crystal  space group  system  functional  remark  result  lab value
Ir₂HfGa  I4/mmm  -  r2SCAN meta-GGA  -  Hf quadrupolar coupling magnitude 507 MHz; highest ν_NQR(Hf) 109 MHz  -
Ag₂Ta₄O₁₁  R3̄c  native Ag interstitial (Agᵢ)  r²SCAN with HSE06 band edges  -  (+1/-1) thermodynamic transition level below the conduction band edge 0.31 eV  -
NiAs-type MnSb  P6₃/mmc  -  r²SCAN + spin-orbit coupling  -  magneto-crystalline anisotropy energy density K_MCA -0.27 MJ/m³; magnetic anisotropy ΔE -0.072 meV per magnetic atom  -
Cu₂Cr₂O₇  C2/c  -  r²SCAN+U  -  distance to the convex hull 62 meV atom⁻¹  -
Al₃AsSe₃  Cm  -  r²SCAN and r²SCAN+rVV10  -  n for E ∥ (θ = 26° from z, φ = 0° from x) 2.452; n for E ∥ (θ = 64° from z, φ = 180° from x) 2.472  -
NbFeIrPt  I4̄m2  -  r²SCAN + spin-orbit coupling  -  orbital moment μ_L of Nb for spins parallel to the c axis 0.013 Bohr magnetons; orbital moment μ_L of Ir for spins parallel to the c axis 0.027 Bohr magnetons; orbital moment μ_L of Pt for spins parallel to the c axis 0.010 Bohr magnetons; orbital moment of Nb for a-axis magnetisation -0.010 Bohr magnetons; orbital moment of Fe for a-axis magnetisation 0.063 Bohr magnetons  -
BaIrZn2In  P4/mmm  -  r2SCAN meta-GGA  -  Ir quadrupolar coupling magnitude 100 MHz; highest ν_NQR(Ir) 50.0 MHz  -
Mg₂Ir₂Si  P4/mbm  -  r2SCAN meta-GGA  -  Ir quadrupolar coupling magnitude 210 MHz; highest ν_NQR(Ir) 105 MHz  -
V₃Ni₂Ir₃  Immm  -  r²SCAN + spin-orbit coupling  -  magneto-crystalline anisotropy energy density K_MCA 0.011 MJ/m³; magnetic anisotropy ΔE 0.0024 meV per magnetic atom  -
Tl₂Cu₂SnS₄  Ibam  using the r²SCAN-relaxed structure  G0W0 and the Wannier-Mott model, for the lowest exciton, which may be dark or indirect  estimated for the indirect exciton, with the direct one at 1.56 eV, and with the binding by the Wannier–Mott model  calculated E_g^opt 1.15 eV  band gap 1.4 eV (powder)
La₂Co₃IrP₄  P4̄m2  Ir-193 Moessbauer spectrometry  r2SCAN meta-GGA  -  QS(Ir) -0.58 mm/s; EFG tensor eigenvalue V_zz for Ir -3.73 ×10²¹ V/m²; asymmetry parameter of the electric field gradient at Ir 0.00  -
Ca₂MgIrO₆  C2/m  -  r²SCAN + spin-orbit coupling  -  orbital moment of Ir with magnetisation in the [0.01 1 0.57] direction -0.030 Bohr magnetons; orbital moment of Ir with magnetisation in the [0.54 −0.28 1] direction -0.023 Bohr magnetons  -
Pd3IrSe8  R-3m  193Ir Mössbauer spectrum  r²SCAN+rVV10  -  QS(Ir) 1.79 mm/s; EFG tensor eigenvalue V_zz for Ir 11.6 ×10²¹ V/m²; asymmetry parameter of the electric field gradient at Ir 0.00  -
CrPd₉Sb₂  P4/mmm  -  r²SCAN + spin-orbit coupling  -  orbital moment μ_L of Cr for spins parallel to the c axis 0.007 Bohr magnetons; orbital moment of Cr for a-axis magnetisation 0.009 Bohr magnetons  -
LiBaGe₂  Pnma  electrons as charge carriers  HSE06 + spin-orbit coupling  -  Seebeck coefficient α for a doping density of 1e+19/cm³ at 900 K 4 μV K⁻¹; Seebeck coefficient α for a doping density of 1e+20/cm³ at 900 K 4 μV K⁻¹; Seebeck coefficient α for a doping density of 1e+21/cm³ at 900 K 9 μV K⁻¹  -
Sr₃ZnPtO₆  R3̄c  Co substituting for Zn (Co_Zn), growth conditions giving the lowest defect formation energy  r²SCAN with HSE06 band edges  -  formation energy with the Fermi level at midgap 0.32 eV  -
Ba₂Au₆InGe  C2/m  -  r2SCAN meta-GGA  -  asymmetry parameter of the electric field gradient at Ge 0.46  -
Hf₃V₂Al₆  Pmmn  -  r2SCAN meta-GGA  -  distance to the convex hull 69 meV atom⁻¹  -
Cu₂TiTe₃  C2/m  -  r²SCAN + spin-orbit coupling  The undoped crystal's own electrons and holes change the coefficient by 10 μV/K or more up to 10²⁰ per cm³ at 300 K, up to 10²⁰ at 600 K and up to 10²⁰ at 900 K, and the second set's often at heavier doping and lower temperature too. Those values hang on the overlap, and on giving electrons and holes the same relaxation time. r2SCAN can close a real gap  Seebeck coefficient S of the undoped material in its most conductive direction at 600 K 3 μV K⁻¹  -
Mn  Im-3m  -  r2SCAN meta-GGA  -  Weiss constant θ -1830 K  -
Sr₂PdAuIn₄  Amm2  -  r2SCAN meta-GGA  -  EFG tensor eigenvalue V_zz for Au -10.0 ×10²¹ V/m²; asymmetry parameter of the electric field gradient at Au 0.97  -
ZnSeO4·H2O  C2/c  at 300 K  r2SCAN meta-GGA  -  90% thermal conductivity accumulation frequency 149 cm-1  -
TaW₂Se₄S₂  R3m  -  r²SCAN+rVV10  -  EFG tensor eigenvalue V_zz for Ta -15.1 ×10²¹ V/m²; asymmetry parameter of the electric field gradient at Ta 0.00; Ta quadrupolar coupling magnitude 1155 MHz; highest ν_NQR(Ta) 248 MHz  -
elpasolite Cs₂AgBiCl₆  -  after r2SCAN+rVV10 structural relaxation  G0W0 from HSE06  -  calculated minimum vertical gap between the valence and conduction bands 4.99 eV  -
C₁₀H₁₁N₃O  Cc  -  r²SCAN+rVV10 shifted to the HSE06 gap  -  V-number 10  -
LiGd4AuO8  Cmmm  -  r2SCAN meta-GGA  -  EFG tensor eigenvalue V_zz for Au 27.2 ×10²¹ V/m²; asymmetry parameter of the electric field gradient at Au 0.00  -
RbNpCl₄  C2/c  -  r²SCAN+rVV10 shifted to the HSE06 gap  -  n at 589 nm 1.37  -
Sr7CaN3  P3m1  -  r²SCAN+rVV10  -  N quadrupolar coupling magnitude 0.227 MHz; highest ν_NQR(N) 0.223 MHz  -
Ac₂IrHg  R3̄m  -  r2SCAN meta-GGA  -  EFG tensor eigenvalue V_zz for Ac 1.67 ×10²¹ V/m²; EFG tensor eigenvalue V_zz for Ir -8.32 ×10²¹ V/m²; asymmetry parameter of the electric field gradient at Ir 0.00; Ir quadrupolar coupling magnitude 164 MHz; highest ν_NQR(Ir) 82.1 MHz  -
ordered Ga₀.₂Al₀.₈Sb  Imm2  Si substituting for Al (Si_Al), Wyck. 4d, x/a = 0, y/b = 0.4, z/c = 0.0  DD-RSH-CAM  further charges may be stable  (+1/-1) thermodynamic transition level above the valence band edge 1.44 eV; (+1/-1) thermodynamic transition level below the conduction band edge 0.21 eV  -
RbAu2Pb2  C2/m  -  r2SCAN meta-GGA  -  Au quadrupolar coupling magnitude 395 MHz; highest ν_NQR(Au) 200 MHz  -
CsCl-type ScCo  -  -  r2SCAN meta-GGA  -  mean spins by Hirshfeld partitioning (Co) 1.06 μB  -